At the r2SCAN+rVV10 level, FrK2I3 (No. 164) shows a V/N of 48.0 Å³ per atom.
At the r2SCAN+rVV10 level, Cs4HBr2Cl (P2/m) shows a V/N of 42.1 Å³ per atom.
According to DFT-r2SCAN, Fe4Co3Ir (P4/mmm) has a V/N of 12.1 Å³ per atom.
At the r2SCAN+rVV10 level, TlSrVS4 (No. 11) shows a V/N of 25.9 Å³ per atom.
At the DFT-r2SCAN level, alpha-Fe6Ga5 shows a V/N of 13.1 Å³ per atom.
At the r2SCAN+rVV10 level, 4H-NbSe2 shows a V/N of 22.4 Å³ per atom. Experimentally, it has a volume of 22.24 Å³/atom (diffraction).
According to DFT-r2SCAN, NiV4S8 (No. 194) has a V/N of 16.3 Å³ per atom.
At the DFT-r2SCAN level, LaOs2 (P63/mmc) shows a V/N of 19.2 Å³ per atom. As measured, LaOs2 (Fd-3m) has a volume of 19.29 Å³/atom (diffraction).
According to r2SCAN+U+rVV10, C4H14N2O10Te2V2 (No. 14) has a V/N of 9.6 Å³ per atom. In the lab, it shows a volume of 9.90 Å³/atom (100 K, diffraction).
According to DFT-r2SCAN, Ag3In (No. 59) has a V/N of 18.3 Å³ per atom. In experiments on Ag3In (Pm-3m), the volume is 17.79 Å³/atom (diffraction).
According to DFT-r2SCAN, Ca2Ag2In (Immm) has a V/N of 25.2 Å³ per atom.
At the DFT-r2SCAN level, Sc4Cu2AgZn (No. 166) shows a V/N of 18.1 Å³ per atom.
At the DFT-r2SCAN level, BaNiCuSi (No. 164) shows a V/N of 20.5 Å³ per atom.
According to DFT-r2SCAN, Y6P5Se (No. 12) has a V/N of 23.1 Å³ per atom.
According to r2SCAN+rVV10, C4H8N2O3 (No. 14) has a V/N of 8.0 Å³ per atom. As measured, it has a volume of 8.33 Å³/atom (100 K, diffraction).
According to r2SCAN+U, KCu4MgV3O13 (No. 11) has a V/N of 12.0 Å³ per atom. Measurements on KCu4MgV3O13 (P21/m) find a volume of 12.12 Å³/atom (diffraction).
According to DFT-r2SCAN, K2Re3S6 (No. 15) has a V/N of 21.9 Å³ per atom. As measured, it has a volume of 21.43 Å³/atom (diffraction).
According to r2SCAN+rVV10, CsK2InP2 (No. 72) has a V/N of 33.8 Å³ per atom.
According to DFT-r2SCAN, Rh4CuZn5 (No. 123) has a V/N of 13.2 Å³ per atom.
At the DFT-r2SCAN level, Li8ThSe6 (R-3) shows a V/N of 20.5 Å³ per atom.
At the DFT-r2SCAN level, SrRh2Ga2 (No. 129) shows a V/N of 19.0 Å³ per atom.
According to r2SCAN+U, BaCuHgF6 (No. 5) has a V/N of 16.9 Å³ per atom.
At the DFT-r2SCAN level, TiCrFeGa (No. 216) shows a V/N of 13.2 Å³ per atom.
At the r2SCAN+rVV10 level, TaRh2Te6 (No. 12) shows a V/N of 25.2 Å³ per atom.